Simulation summary

TiSn3O8 (Cmmm), neutral Sn vacancy (site 1 of 2), 24-atom cell | B3LYP (remark: doubtful) | calculated widest gap in the density of states around EF 1.636 eV | net magnetic moment of the simulation cell (spin only) 4 μB | largest local magnetic moment (spin contribution) 0.930 μB
ordered W0.5Mo0.5SSe (#156) | PBE+rVV10L | calculated widest gap in the density of states around EF 0.616 eV | calculated energy separation between the highest filled and lowest empty states 0.616 eV [experimental value: W0.5Mo0.5SSe (alloy, P63/mmc): optical gap = 1.74 eV (nanostructure, UV-Vis absorbance)]
gallium selenide GaSe, point defect Si_Ga in a sheet, 1 in every 18 substituted | PBEsol+D3(BJ) | calculated widest gap in the density of states around EF 1.599 eV | calculated energy separation between the highest filled and lowest empty states 0.000 eV
n = 2 Ruddlesden–Popper Sr3Ti2O7 | DFT (r2SCAN) | calculated widest gap in the density of states around EF 2.290 eV | calculated energy separation between the highest filled and lowest empty states 2.290 eV [experimental value: band gap = 3.14 eV (powder, UV-visible diffuse reflectance)]
ordered WS0.5SeTe0.5 (#156) | hybrid DFT (HSE06) | calculated widest gap in the density of states around EF 0.506 eV | calculated energy separation between the highest filled and lowest empty states 0.506 eV
ordered Ge1.5Si1.5N4 (#146) | HSE06@PBE | calculated widest gap in the density of states around EF 4.333 eV | calculated energy separation between the highest filled and lowest empty states 4.333 eV
Ba2SrTi3O9 (Pm), N substituting for O (site 1 of 9), 11.1% N | hybrid DFT (HSE06) (remark: doubtful) | calculated widest gap in the density of states around EF 0.489 eV
Ga3P2As (Cm) | DFT (r2SCAN) | calculated widest gap in the density of states around EF 1.518 eV | calculated energy separation between the highest filled and lowest empty states 1.518 eV
Sc2AlN3 (P4/mmm) | r²SCAN+rVV10 | calculated widest gap in the density of states around EF 0.475 eV | calculated energy separation between the highest filled and lowest empty states 0.475 eV
YScTa2O8 (P2), neutral Ta vacancy (site 2 of 2), 24-atom cell | DFT (PBE) | calculated widest gap in the density of states around EF 2.922 eV | calculated energy separation between the highest filled and lowest empty states 0.000 eV
ordered W0.5Mo0.5S1.75Te0.25 (#156) | HSE06@PBE | calculated widest gap in the density of states around EF 0.794 eV | calculated energy separation between the highest filled and lowest empty states 0.794 eV
ordered GaSe0.5S0.5 (#187), point defect Cl_S, 1 in every 8 substituted | rev-vdW-DF2 (remark: doubtful: the moment doesn't fit the electron count, so bands are partly filled on this k-mesh) | calculated widest gap in the density of states around EF 0.393 eV | calculated energy separation between the highest filled and lowest empty states 0.000 eV
magnesium cadmium oxide Mg5CdO6 (#12), point defect Vac_Mg^{0} (site 2 of 3), 36-atom simulation cell | DFT (PBE) | calculated widest gap in the density of states around EF 2.834 eV | calculated energy separation between the highest filled and lowest empty states 0.000 eV
moganite (SiO2), point defect N_O (site 2 of 3), 8.33% N-doped | SCAN | calculated widest gap in the density of states around EF 3.682 eV | calculated energy separation between the highest filled and lowest empty states 1.698 eV [experimental value: undoped SiO2 (phase not stated): band gap = 9.0 eV (300 K)]
ordered Sn0.5Ge0.5O (#129) | HSE06@PBE | calculated widest gap in the density of states around EF 1.752 eV | calculated energy separation between the highest filled and lowest empty states 1.752 eV
indium gallium zinc oxide InGaZnO4 (#160), point defect Al_Zn, 1 in every 4 substituted | DFT (LDA) | calculated widest gap in the density of states around EF 1.314 eV | calculated energy separation between the highest filled and lowest empty states 0.000 eV [experimental value: undoped InGaZnO4 (R-3m): band gap = 3.5 eV (single crystal)]
SnGeC2, sheet | HSE06@PBE | calculated widest gap in the density of states around EF 2.604 eV | calculated energy separation between the highest filled and lowest empty states 2.604 eV
ordered Mg0.5Cd0.25Zn0.25O (#160), point defect Bi_Cd, 1 in every 4 substituted | DFT (PBE) | calculated widest gap in the density of states around EF 1.486 eV | calculated energy separation between the highest filled and lowest empty states 0.000 eV
tantalum niobium oxide TaNbO5 (#11) | HSEsol | calculated widest gap in the density of states around EF 3.605 eV | calculated energy separation between the highest filled and lowest empty states 3.605 eV
In3AlP2As2 (Pmm2), N substituting for P (next to 4 In), 1 in 8 | HSE06@PBE | calculated widest gap in the density of states around EF 0.821 eV | calculated energy separation between the highest filled and lowest empty states 0.821 eV
ordered Ge0.5Si0.5O2 (#20) | DFT (r2SCAN) | calculated widest gap in the density of states around EF 5.196 eV | calculated energy separation between the highest filled and lowest empty states 5.196 eV
HfGe5N8 (#82), point defect Vac_N^{0} (next to 2 Ge and 1 Hf), 28-atom simulation cell | hybrid DFT (HSE06) | calculated widest gap in the density of states around EF 0.912 eV | calculated energy separation between the highest filled and lowest empty states 0.734 eV | net magnetic moment of the simulation cell (spin only) 0.998 μB | largest local magnetic moment (spin contribution) 0.147 μB
Zn3S2Se (#156), point defect Vac_Se^{0} (site 2 of 2), 36-atom simulation cell | HSE06@PBE | calculated widest gap in the density of states around EF 2.489 eV | calculated energy separation between the highest filled and lowest empty states 2.489 eV
tantalum oxide Ta2O5 (#65) | DFT (PBE) | calculated widest gap in the density of states around EF 2.171 eV | calculated energy separation between the highest filled and lowest empty states 2.171 eV [experimental value: Ta2O5 (phase not stated): band gap = 4.0 eV (approximate)]
scandium indium gallium oxide ScInGa2O6 (#164), point defect Al_Ga, 1 in every 6 substituted | r²SCANh | calculated widest gap in the density of states around EF 3.752 eV | calculated energy separation between the highest filled and lowest empty states 3.752 eV
magnesium beryllium zinc sulfide Mg2BeZn2S5 (#160), point defect Cl_S (next to 1 Be and 3 Zn), 1 in every 20 substituted | DFT (PBEsol) | calculated widest gap in the density of states around EF 2.477 eV | calculated energy separation between the highest filled and lowest empty states 0.000 eV
ordered Mg0.5Zn0.5O (#166), point defect Vac_O^{0}, 28-atom simulation cell | HSE06@PBE | calculated widest gap in the density of states around EF 3.370 eV | calculated energy separation between the highest filled and lowest empty states 3.370 eV [experimental value: Mg0.5Zn0.5O (alloy): band gap = 4.5 eV (film, metastable solid solution)]
Ga3Al3NP5 (Cm), neutral P-on-Ga antisite (next to 2 N and 2 P), 36-atom cell | DFT (PBEsol) | calculated widest gap in the density of states around EF 0.579 eV | calculated energy separation between the highest filled and lowest empty states 0.579 eV
ordered Hf0.75Zr0.25O2 (#121), point defect Zr_Hf^{0} (8-fold site), 24-atom simulation cell | hybrid DFT (HSE06) | calculated widest gap in the density of states around EF 6.045 eV | calculated energy separation between the highest filled and lowest empty states 6.045 eV
magnesium arsenide Mg3As2 (#137) | hybrid DFT (HSE06) | calculated widest gap in the density of states around EF 1.927 eV | calculated energy separation between the highest filled and lowest empty states 1.927 eV [experimental value: Mg3As2 (cubic, Ia-3): band gap = 2.6 eV]
ZnCdTe2 (R3m), neutral Te vacancy (next to 3 Cd and 1 Zn), 28-atom cell | PBE0@PBE | calculated widest gap in the density of states around EF 2.513 eV | calculated energy separation between the highest filled and lowest empty states 2.513 eV
SnSSe (#156) | hybrid DFT (HSE06) | calculated widest gap in the density of states around EF 1.271 eV | calculated energy separation between the highest filled and lowest empty states 1.271 eV [experimental value: SnSSe (alloy, P-3m1): band gap = 1.59 eV (nanostructure, diffuse reflectance)]